Calculated properties

formula	space group	system	theory	remark	result	experiment
tetragonal Al2Pt4MnV	P4mm, tetragonal	+1.5% shear deformation between [100] and [001]	HSE06	-	computed band gap Eg 0.00 eV	-
wurtzite-derived Mg2PN3	-	uniaxially strained by +1.5% along [001], zero transverse strain	HSE06	-	computed band gap Eg 5.04 eV	unstrained Mg2PN3 (Cmc21): band gap 5.0 eV (powder, diffuse reflectance)
rhombohedral Ga7N2P2As3	R3m, rhombohedral	+3.6% shear deformation between [0001] and [1-100]	r2SCAN	-	strain energy per atom 3.648 meV atom⁻¹; tangential stress 1.762 GPa	-
trigonal Pd2CeMgP2	P-3m1, trigonal	fixed MgCeNi2P2 cell	r2SCAN	-	average nearest-neighbor distance ⟨dNN⟩ 2.456 angstrom; avg. NN distance at the Pd site (3 neighbors) 2.338 angstrom	-
triclinic C20H28S4	P-1, triclinic	-	HSE06+D3	-	computed band gap Eg 2.29 eV	-
monoclinic TaCa2N3	C2/m, monoclinic	-	r2SCAN	-	calculated density 6.530 g/cm3; average nearest-neighbor distance ⟨dNN⟩ 2.214 angstrom; a-axis lattice constant 5.672 angstrom; b 9.818 angstrom; length of lattice vector c 5.859 angstrom; ∠(a, c) of the conventional cell 109.1 °	-
alpha-cristobalite GeO2	P41212	-	vdW-DF-cx	-	computed lowest direct bandgap 3.354 eV	GeO2 (rutile, P42/mnm): band gap 4.68 eV (10 K, optical absorption)
Hf2ZrMoO8	P-42m	-	r2SCAN	doubtful	hole conductivity effective mass (directional harmonic mean) 1.393 m0	-